In experiments on unstrained TiO2 (anatase, I41/amd), the smallest direct gap is 3.5 eV.
Task: estimate the LDA result for TiO2-II in Pbcn (-3% strain along [010], no Poisson relaxation).
Answer: theoretical smallest direct gap 2.569 eV

When Li2 O7 W2 (P-1) is measured, a = 5.056, b = 7.05, c = 8.29 Å (single crystal, single-crystal X-ray diffraction, on the paper's own axes).
Q: What does r²SCAN give for Li2 O7 W2 in P-1 (-1% biaxial strain parallel to (001))?
A: The lattice constant a is 5.023 Å, the lattice constant b is 6.973 Å, the lattice constant c is 8.419 Å, the density is 6.070 g/cm³, the mean distance to the nearest neighbour is 1.830 Å and the shortest distance from O to its first shell of neighbours is 1.738 Å.

Task: estimate the GGA-PBEsol result for SnSiO4 in C2 (+1.6% uniaxial strain along [010], other dimensions held).
Answer: mean electron effective mass 0.64 m_e

Task: estimate the GGA-PBE result for As1 Nb1 O5 in P4/nmm (+1% uniaxial strain parallel to [110]).
Answer: lattice constant a 6.788 Å, lattice constant c 4.133 Å, density 4.323 g/cm³, mean distance to the nearest neighbour 1.726 Å, shortest distance from O to its first shell of neighbours 1.705 Å and longest distance from O to its first shell of neighbours 1.778 Å

Task: estimate the GGA-PBE result for Cu2 Li1 in P6/mmm (remark: doubtful).
Answer: mean Fermi velocity 9.067 10⁵ m/s

Q: What does GGA-PBE give for Cd5 S1 Te4 in R3m?
A: The formation energy is -0.46 eV/atom.

Q: What does PW91 give for Mo3 Ni1 in Pm-3m?
A: The density of states within about 0.2 eV of the Fermi level is 0.859 states/eV per atom, the mean Fermi velocity is 5.036 10⁵ m/s, the shear modulus (Hill average) is 78.68 GPa, the Young's modulus (Hill average) is 212.8 GPa, the elastic constant C11 is 286.8 GPa and the elastic constant C12 is 216.3 GPa.

Task: estimate the HSE06@PBE result for Cd1 Hg1 S3 Zn1 in Imm2.
Answer: theoretical smallest direct gap 1.734 eV